First-principles data

Ca₂AlAsO₆ (#225) was studied in PBEsol, where its computed E_gap equals 2.1 eV.
Cu₂NiSiO₄ (#10) (uniaxial strain ∥ [001]: +0.8%) was studied in HLE17, where its largest on-site spin moment equals 1.548 μB.
Within r2SCAN-L, MgTe (F-43m) is found to have a computed E_gap of 3.0 eV. Experiment gives it a band gap of 3.5 eV (quoted in the Experimental column of Table 1).
Within r2SCAN, ZrSiC₂ (#186) is found to have a c13 of 120.7 GPa, a c33 of 267.9 GPa, a c44 of 22.92 GPa, a νH of 0.361, a speed of sound (longitudinal, polycrystalline) of 7.233 km/s and a S-wave velocity of the polycrystalline material of 3.370 km/s.